{"formula": "rhombohedral CrGaB2O6", "sg": "R-3", "case": "neutral point defect V_Ga, supercell of 40 atoms", "xc": "hybrid DFT (HSE06)", "remark": "doubtful", "computed largest gap near EF [eV]": 2.006}
{"formula": "rhombohedral ordered CdS0.25Te0.75", "sg": "R3m", "xc": "M05-2X", "computed largest gap near EF [eV]": 3.270, "computed HOMO-LUMO energy gap ΔEHL [eV]": 3.270}
{"formula": "Hf2Zr2SnS10", "sg": "P-1", "case": "neutral S vacancy (next to 2 Hf and 1 Zr), 30-atom cell", "xc": "HSE06+D3(BJ)", "computed largest gap near EF [eV]": 1.006, "computed HOMO-LUMO energy gap ΔEHL [eV]": 0.142}
{"formula": "zinc telluride", "case": "point defect Ta_Zn, on 1 of 16 sublattice sites", "xc": "hybrid DFT (HSE06)", "computed largest gap near EF [eV]": 1.122, "computed HOMO-LUMO energy gap ΔEHL [eV]": 0.086, "total spin magnetic moment of the cell [μB]": 3, "maximum local spin moment [μB]": 1.690, "lab value": "undoped ZnTe (F-43m): band gap = 2.2 eV (approximate)"}
{"formula": "orthorhombic ordered Sc0.5Al0.5N", "sg": "Pmc2_1", "case": "point defect Ge_Al, on 1 of 8 sublattice sites", "xc": "hybrid DFT (HSE06)", "computed largest gap near EF [eV]": 2.932, "computed HOMO-LUMO energy gap ΔEHL [eV]": 0.000}
{"formula": "orthorhombic ordered Mg0.25Cd0.25Zn0.5O", "sg": "Cmmm", "xc": "hybrid DFT (HSE06)", "computed largest gap near EF [eV]": 2.603, "computed HOMO-LUMO energy gap ΔEHL [eV]": 2.603}
{"formula": "M-type gadolinium tantalate", "xc": "DD-r2SCANH", "computed largest gap near EF [eV]": 6.250, "computed HOMO-LUMO energy gap ΔEHL [eV]": 6.250, "maximum local spin moment [μB]": 6.954}
{"formula": "monoclinic ordered AlP0.125As0.625Sb0.25", "sg": "Cm", "case": "point defect Mg_Al (site 3 of 8), on 1 of 24 sublattice sites", "xc": "DFT (r2SCAN)", "computed largest gap near EF [eV]": 1.059, "computed HOMO-LUMO energy gap ΔEHL [eV]": 0.000}
{"formula": "M'-type yttrium tantalate", "xc": "GW (G₀W₀@r2SCAN)", "computed largest gap near EF [eV]": 6.046, "computed HOMO-LUMO energy gap ΔEHL [eV]": 6.046, "lab value": "optical gap = 5.1 eV (at an unstated temperature, from absorption and luminescence, on a powder)"}
{"formula": "orthorhombic calcium metagermanate perovskite", "case": "point defect In_Ge, on 1 of 8 sublattice sites", "xc": "r2SCAN+D3(BJ)-ATM", "computed largest gap near EF [eV]": 3.087, "computed HOMO-LUMO energy gap ΔEHL [eV]": 0.000}
{"formula": "orthorhombic Ca2HfThBr12", "sg": "Pmm2", "xc": "HSE03", "computed largest gap near EF [eV]": 1.990, "computed HOMO-LUMO energy gap ΔEHL [eV]": 1.990}
{"formula": "trigonal ordered Ge0.25Si0.75", "sg": "P3m1", "case": "point defect B_Si (site 3 of 6), on 1 of 24 sublattice sites", "xc": "GFN1-xTB (tight binding)", "computed largest gap near EF [eV]": 0.216, "computed HOMO-LUMO energy gap ΔEHL [eV]": 0.000}
{"formula": "zinc(II) selenide", "xc": "hybrid DFT (HSE06)", "computed largest gap near EF [eV]": 2.422, "computed HOMO-LUMO energy gap ΔEHL [eV]": 2.422, "lab value": "band gap = 2.67 eV (cubic, 300 K)"}
{"formula": "monoclinic Pb4SnSTe4", "sg": "C2/m", "case": "neutral point defect Sn_i, supercell of 30 atoms", "xc": "HSE12", "computed largest gap near EF [eV]": 0.323, "computed HOMO-LUMO energy gap ΔEHL [eV]": 0.140}
{"formula": "trigonal Cd4Zn2S5Te", "sg": "P3m1", "xc": "DFT-PBEsol", "computed largest gap near EF [eV]": 0.227, "computed HOMO-LUMO energy gap ΔEHL [eV]": 0.227}
{"formula": "epsilon-indium monoselenide", "case": "point defect Mo_In (site 2 of 2), on 1 of 16 sublattice sites", "xc": "r2SCAN+rVV10", "remark": "doubtful", "computed largest gap near EF [eV]": 0.365, "lab value": "undoped InSe (P-6m2): band gap = 1.31 eV (4 K, near-band-edge photoluminescence peak)"}
{"formula": "berndtite (tin(IV) sulfide)", "sg": "P-3m1", "xc": "optB88-vdW", "computed largest gap near EF [eV]": 1.375, "computed HOMO-LUMO energy gap ΔEHL [eV]": 1.375, "lab value": "band gap = 2.22 eV (hexagonal, 300 K)"}
{"formula": "stannite Cu2CdGeSe4", "sg": "I-42m", "case": "Sc substituting for Cd, 1 in 5", "xc": "r2SCAN+D3(BJ)", "computed largest gap near EF [eV]": 0.213, "computed HOMO-LUMO energy gap ΔEHL [eV]": 0.000, "lab value": "undoped Cu2CdGeSe4 (α, stannite type, I-42m): band gap = 1.2 eV"}
{"formula": "monoclinic Ga5AlN5P", "sg": "Cm", "case": "neutral point defect V_N (site 3 of 5), supercell of 36 atoms", "xc": "hybrid DFT (HSE06)", "computed largest gap near EF [eV]": 0.351, "computed HOMO-LUMO energy gap ΔEHL [eV]": 0.000}
{"formula": "BaMgBiF", "sg": "P4/nmm", "xc": "TASK", "computed largest gap near EF [eV]": 2.012, "computed HOMO-LUMO energy gap ΔEHL [eV]": 2.012, "lab value": "band gap = 0.9 eV (LaOAgS-type (1111) tetragonal, powder, diffuse reflectance)"}
{"formula": "orthorhombic ordered In0.125Ga0.625Al0.25N", "sg": "C222", "case": "point defect O_N (next to 1 Al, 2 Ga and 1 In), on 1 of 16 sublattice sites", "xc": "hybrid DFT (HSE06)", "computed largest gap near EF [eV]": 2.594, "computed HOMO-LUMO energy gap ΔEHL [eV]": 0.000}
{"formula": "rhombohedral Zn7S2Te5", "sg": "R3m", "xc": "hybrid DFT (HSE06)", "computed largest gap near EF [eV]": 1.272, "computed HOMO-LUMO energy gap ΔEHL [eV]": 1.272}
{"formula": "Ge2TeS2", "sg": "Cc", "case": "neutral Ge vacancy (4-fold site), 30-atom cell", "xc": "DFT (r2SCAN)", "computed largest gap near EF [eV]": 1.170, "computed HOMO-LUMO energy gap ΔEHL [eV]": 1.170}
{"formula": "PbGe4O9", "sg": "C2", "case": "Al substituting for Ge (site 3 of 3), 1 in 8", "xc": "DFT (r2SCAN)", "computed largest gap near EF [eV]": 4.391, "computed HOMO-LUMO energy gap ΔEHL [eV]": 0.000}
{"formula": "1T-titanium(IV) sulfide", "sg": "P-3m1", "case": "point defect Fe_Ti, dopant: Fe, 11.1%", "xc": "hybrid DFT (HSE06)", "remark": "doubtful: the moment doesn't fit the electron count, so bands are partly filled on this k-mesh", "computed largest gap near EF [eV]": 0.593, "computed HOMO-LUMO energy gap ΔEHL [eV]": 0.000, "total spin magnetic moment of the cell [μB]": 0.996, "maximum local spin moment [μB]": 1.411, "lab value": "undoped TiS2 (1T, P-3m1): band gap = 0.17 eV"}
{"formula": "Si4Ge3Sn", "sg": "Pmm2", "xc": "mBJ", "computed largest gap near EF [eV]": 0.955, "computed HOMO-LUMO energy gap ΔEHL [eV]": 0.955}
{"formula": "orthorhombic ordered CdSe0.25Te0.75", "sg": "Amm2", "xc": "r2SCAN+D4", "computed largest gap near EF [eV]": 0.849, "computed HOMO-LUMO energy gap ΔEHL [eV]": 0.849}
{"formula": "orthorhombic CaSn2O5", "sg": "Cmcm", "case": "neutral point defect V_Sn, supercell of 48 atoms", "xc": "hybrid DFT (HSE06)", "computed largest gap near EF [eV]": 2.791, "computed HOMO-LUMO energy gap ΔEHL [eV]": 2.791, "total spin magnetic moment of the cell [μB]": 2, "maximum local spin moment [μB]": 0.626}
{"formula": "tetragonal Zr2TiGeO8", "sg": "I-4", "xc": "hybrid DFT (HSE06)", "computed largest gap near EF [eV]": 4.997, "computed HOMO-LUMO energy gap ΔEHL [eV]": 4.997}
{"formula": "monoclinic indium niobate", "sg": "P2/c", "xc": "DD-RSH-CAM", "computed largest gap near EF [eV]": 5.921, "computed HOMO-LUMO energy gap ΔEHL [eV]": 5.921}
{"formula": "cinnabar-type mercuric selenide", "case": "point defect Ni_Hg, on 1 of 12 sublattice sites", "xc": "DFT (r2SCAN)", "computed largest gap near EF [eV]": 0.227, "computed HOMO-LUMO energy gap ΔEHL [eV]": 0.227, "lab value": "undoped HgSe (F-43m): band gap = 0.0 eV (zero-gap material)"}
{"formula": "orthorhombic MgGeN2", "sg": "Pna21", "xc": "BLYP", "computed largest gap near EF [eV]": 2.986, "computed HOMO-LUMO energy gap ΔEHL [eV]": 2.986, "lab value": "MgGeN2 (Pna21): band gap = 4.28 eV (film, optical transmittance)"}